We ran PBE+D3(BJ) on ordered ZnCl1.5Br0.5 in #156 and found that its formation energy is -1.14 eV atom⁻¹. We ran MACE-MPA-0+D3(BJ) (machine-learned potential) on ordered Cd0.5Hg0.5S0.5Te0.25Se0.25 in #6 (uniaxial strain ε = +0.8% along [001]) and found that its atomic volume is 28.9 Å^3/atom. We ran GGA-PBEsol on NiAs-type VP in #194 and found that its D(E) averaged from about 0.4 eV below to about 0.4 eV above E_F is 0.616 states/eV per atom. When Mg3Se2Te in #156 is calculated with GGA-PBEsol, the atomic volume is 28.4 Å^3/atom. When Si2C3 in #119 (uniaxial strain ε = +1.2% along [001]) is calculated with GGA-PBEsol, the hole eff. mass (directional harmonic avg.) is 0.550 mₑ, the strain energy is 1.717 meV per atom and the longitudinal stress in uniaxial tension (+) or compression (−) is 5.134 GPa. We ran SevenNet-l3i5 (machine-learned potential) on Ni7Au in #123 (remark: without LO-TO splitting) and found that its maximum zone-center phonon frequency (no LO-TO splitting) is 256 cm⁻¹. When Ga2AlAs3 in #44 ((001) biaxial strain, ε = +1.6%) is calculated with CHGNet 0.3.0 (machine-learned potential), the wavenumber of the lowest-lying optical phonon at the Brillouin zone centre (negative if imaginary) is 47.35 cm⁻¹. When a sheet of WSSe is calculated with GFN1-xTB (tight binding), the average two-dimensional elastic modulus E_2D is 110.5 N/m. We ran EAM (force field) on Ti2CoCu in #99 and found that its incompressibility is 119 GPa. When ordered LiGa0.5Al0.5O2 in #12 ((010) biaxial strain, ε = +1.5%) is calculated with HSE06@PBE, the calculated E_g is 6.31 eV. When ordered HgS0.5Te0.5 in #115 (uniaxial strain ε = +1% along [001]) is calculated with DFT-LDA, the strain energy is 0.235 meV per atom and the longitudinal stress in uniaxial tension (+) or compression (−) is 0.257 GPa. We ran GGA-PBEsol on ZrWN2 in P4/mmm (at 1.5 GPa) and found that its ΔV/V is -0.461 %. We ran DFT-LDA on K2CaH2Cl2 in #123 and found that its hole eff. mass (directional harmonic avg.) is 1.555 mₑ. When half-Heusler YNiSb is calculated with GW (G0W0@PBE), the calculated smallest valence-to-conduction band gap at the same k-point is 1.599 eV. When Pt2CuAl in P4/mmm (+3% uniaxial strain along [110], other dimensions held) is calculated with DFT-LDA (remark: doubtful), the longitudinal stress in uniaxial tension (+) or compression (−) is 10.23 GPa. We ran HSE06@PBE on KAgO in #139 (+1.5% shear, axes [110] and [001]) and found that its calculated E_g is 2.97 eV. We ran PBE0 on Cd2HgTe3 in #156 (+0.75% shear, axes [1-100] and [11-20]) and found that its calculated E_g is 1.38 eV. We ran GGA-PBEsol on MnCoB2 in #11 and found that its atomic volume is 7.8 Å^3/atom. When YBiGa2O6 in #146 is calculated with SevenNet-0+D3(BJ) (machine-learned potential), the atomic volume is 11.8 Å^3/atom. When B27 TiSi (uniaxial strain ε = +1.6% along [010]) is calculated with GGA-PBEsol, the D(E) averaged from about 0.2 eV below to about 0.2 eV above E_F is 0.295 states/eV per atom, the strain energy is 2.183 meV per atom and the longitudinal stress in uniaxial tension (+) or compression (−) is 3.451 GPa. We ran HSEsol on GaAl2B2N5 in #160 (ordering with R3m symmetry, 0% of pairs unlike) and found that its calculated E_g is 3.65 eV. When TaMoCo4Ni2 in #38 is calculated with GGA-PBE, the D(E) averaged from about 0.2 eV below to about 0.2 eV above E_F is 0.802 states/eV per atom, the degree of spin polarisation around E_F is -37.22 % and the maximum atom-resolved spin moment is 0.232 μ_B. Experiment gives unstrained Te (P3121) a volume of 33.99 Å³/atom (diffraction). We ran PBE+D3(BJ) on trigonal Te in P3221 (-1.5% biaxial strain in the (0001) plane) and found that its atomic volume is 31.4 Å^3/atom. When ordered WS1.25Se0.75 in #6 ((001) biaxial strain, ε = +1%) is calculated with r²SCAN, the hole eff. mass (directional harmonic avg.) is 0.632 mₑ.